PBEsol run on Zn5NiSe8 in F-43m finished: formation energy per atom = -0.25 eV atom⁻¹
PET-OMat-S (machine-learned potential) run on DyRuAsO in P4/nmm finished: atomic volume = 16.5 A^3/atom; vs measured: volume 16.20 Å³/atom (295 K, diffraction)
r²SCAN+rVV10+SOC run on Ti4Zn in I4/mmm, No. 139, substitutional Ta on the Ti site (TaTi) (next to 12 Ti), 1 in 20 finished: density of electronic states g(E) within roughly 0.4 eV on either side of the Fermi level = 1.134 states/eV per atom
vdW-DF run on hexagonal Ti3Sn, substitutional Ga on the Sn site (GaSn), 1 in 6 (remark: doubtful: it includes the strain energy of another functional's geometry) finished: substitution energy = -0.15 eV
HSE06 run on Rb2PdCl3I in Amm2, No. 38, (1 1 0) face, 10.3 Å film finished: E_surf = 0.15 J/m2
SG4 run on Bi2Sb2Ga2Te9 in C2/m, sheet, 1 layer finished: computed Eg (direct) = 0.408 eV
r²SCAN run on ReAuGa2 in Pmma, No. 51 finished: density of electronic states g(E) within roughly 0.4 eV on either side of the Fermi level = 0.408 states/eV per atom
EAM (force field) run on Ni in Fm-3m finished: atomic volume = 10.9 A^3/atom; vs measured: volume 10.94 Å³/atom (diffraction)
HSE06 run on tetragonal zircon BiVO4 in I41/amd, No. 141, substitutional As on the vanadium site (As(V)), 1 in 6 (remark: doubtful: it includes the strain energy of another functional's geometry) finished: substitution energy = 4.04 eV
PBEsol+DMFT run on Fe2IrRh6 in C2/m, No. 12 finished: maximum long-time d-shell magnetic moment in the paramagnetic phase = 2.177 μ_B, largest unscreened (instantaneous) d-shell local moment = 2.629 μ_B
r²SCAN+SOC run on Rh3Al in P4/mbm, No. 127, neutral missing Rh atom (VRh) (13-fold site), 32-atom cell, Al-rich (remark: doubtful: it includes the strain energy of another functional's geometry) finished: formation enthalpy = 1.34 eV
HSE06+D3 run on Li2TeI6 in R-3, No. 148, ultrathin sheet, 1 layer finished: computed Eg (direct) = 2.895 eV, hole eff. mass (directional harmonic avg.) = 1.423 m0
WC run on ordered Sc2Sn0.5Ge0.5O2 in Cmmm, No. 65 finished: density of electronic states g(E) within roughly 0.4 eV on either side of the Fermi level = 0.204 states/eV per atom
PBEsol run on Sr2PdCuAs2 in P-6m2, No. 187, substitutional Ba on the Sr site (BaSr), 1 in 8 finished: substitution energy = 0.17 eV
WC run on Al2SeSTe in Cc, No. 9 finished: atomic volume = 26.3 A^3/atom
HSE06 run on GaB4P4Sb in I-4, No. 82 finished: computed largest eigenvalue gap in the neighborhood of the Fermi level = 1.688 eV, computed E_LUMO − E_HOMO = 1.688 eV
r²SCAN run on ZrTa2C3 in C2/c, (010) surface, 9.6 Å film finished: density of electronic states g(E) within roughly 0.2 eV on either side of the Fermi level = 0.337 states/eV per atom
HSE06 run on Ti3Ta2Al2C3 in R3m, No. 160, substitutional Hg on the Al site (HgAl) (next to 6 Al, 3 Ta and 3 Ti), 1 in 8 finished: density of electronic states g(E) within roughly 0.4 eV on either side of the Fermi level = 0.263 states/eV per atom
PBEsol run on Ba2Au6Ge3 in P-62m, No. 189 finished: stiffness matrix element C33 = 95.88 GPa, stiffness matrix element C44 = 1.74 GPa, isotropic Poisson ratio (VRH) = 0.428
HSE12s run on Sr2IrCdIn in Cm, No. 8 finished: atomic volume = 29.2 A^3/atom
r²SCAN run on FePt3Ni8 in P2/m, No. 10, neutral missing Ni atom (VNi) (site 1 of 5), 24-atom cell finished: average outward movement of the atoms coordinating the defect site = -0.015 Å, largest atomic shift in the host crystal = 0.060 Å
HSE06 run on MgPt4PdSb in P4/mmm, No. 123, neutral Sb on the Pt site (SbPt), 28-atom cell, from the pure elements (remark: doubtful: it includes the strain energy of another functional's geometry) finished: formation enthalpy = 0.87 eV
r²SCAN+rVV10 run on SrCa2N2 in P-3m1, (11-20) surface, 11.8 Å film finished: IP = 2.90 eV
PBEsol run on LaIrGe2Si in I4mm, (100) surface, 4.4 Å film finished: E_surf = 1.27 J/m2
rev-vdW-DF2 run on PtNi2Cu4 in R3m, No. 160 finished: density of electronic states g(E) within roughly 0.4 eV on either side of the Fermi level = 0.807 states/eV per atom, maximum spin magnetic moment on a single atom = 0.009 μ_B
WC run on LaY5AsP5 in P1 (remark: doubtful: it includes the strain energy of another functional's geometry) finished: energy relative to the composition-weighted average of LaY5As6 and LaY5P6 in their C2/m forms = 2.071 meV atom⁻¹
PBEsol run on Hf3Co2Au3 in P-62m, No. 189 finished: atomic volume = 16.5 A^3/atom
MACE-MPA-0 (machine-learned potential) run on TaNb2CrN2 in P4/nmm, No. 129, (1 0 0) face, 7.6 Å film finished: E_surf = 2.24 J/m2
r²SCAN+SOC run on Ti2ZnN MAX phase, substitutional Bi on the Zn site (BiZn), 1 in 8 (remark: doubtful: it includes the strain energy of another functional's geometry) finished: substitution energy = -0.21 eV
r²SCAN run on ScSeS in C2/m, No. 12, (0 0 1) face, 5.0 Å film finished: EA = 3.96 eV
HSE06 run on Ca2CrTaO6 in C2/m, No. 12, substitutional Pb on the Cr site (PbCr), 1 in 4 (remark: not the ground state; doubtful: the moment doesn't fit the electron count, so bands are partly filled on this k-mesh) finished: computed largest eigenvalue gap in the neighborhood of the Fermi level = 1.742 eV, computed E_LUMO − E_HOMO = 0.000 eV, total spin moment per cell = 9.5 μ_B, maximum spin magnetic moment on a single atom = 2.842 μ_B
r²SCAN run on ordered Li2MgSi0.5Ge0.5 in Cmm2, No. 35 finished: a = 9.006 Å, unit-cell edge length b = 9.008 Å, lattice parameter c = 6.369 Å